DFT results

Crystal & Symmetry & System & measured & Functional & Result \\
\hline
MgAl$_2$ZrO$_6$ & I-42m & pressurized to 5 GPa & - & PBE+rVV10L & calculated band gap 2.6 eV \\
ZrBr & R-3m & - & volume = 24.86 Å³/atom (diffraction) & vdW-DF-cx & volume 24 Å³/atom \\
21R-zinc sulfide & - & - & ZnS (β (cubic)): band gap = 3.6 eV (direct) & DFT (r2SCAN) & calculated band gap 2.6 eV \\
Pb2ZrTiO6 & I4mm & -2.4% biaxial strain in the (001) plane & - & DFT (PBEsol) & strain normal to the (001) plane 5.213 % \\